DFT results

rVV10 run on α-germanium selenide (Pnma), two-dimensional crystal, layer count 3 (remark: doubtful: the k-points may have missed a band edge, or a crossing of bands) finished: theoretical lowest direct band-gap energy E_dir = 1.012 eV [observed: GeSe (Pnma): smallest direct gap = 1.52 eV (nanostructure, 4 layers, diffuse reflectance)]
DFT-PBEsol run on Ge4SeS3, two-dimensional crystal finished: IP = 4.85 eV
DFT-PBE run on SrH2 (Fm-3m) finished: theoretical lowest direct band-gap energy E_dir = 2.922 eV
DFT-PBEsol run on cubic Laves phase HfV2, Sc_{Hf} center, 1 out of 8 finished: a-axis lattice constant = 7.240 angstrom, ⟨d⟩ from the doped site to its 16 NNs = 3.106 angstrom, volume change per atom = 1.075 %
hybrid DFT (HSE06) run on triclinic CaCdZn2Br8 (P-1) finished: theoretical energy gap = 4.15 eV
MACE-MPA-0 (machine-learned potential) run on tetragonal TiWCr2C2 (P4mm) finished: atomic volume = 10.8 Å³/atom
DFT-PBE run on trigonal In2PSb (P3m1) (remark: doubtful) finished: elastic stiffness c44 = 19.00 GPa, Poisson's ratio νH in the Hill approximation = 0.283, HV (empirical estimate) = 3.389 GPa, longitudinal wave velocity of the polycrystalline aggregate = 3.821 km/s, shear sound speed (polycrystalline) = 2.100 km/s, θD from the mean sound velocity = 221.4 K
optB88-vdW run on orthorhombic RbRu2Ge2(010) surface (Fddd), 10.6 Å thick finished: electron work function = 3.39 eV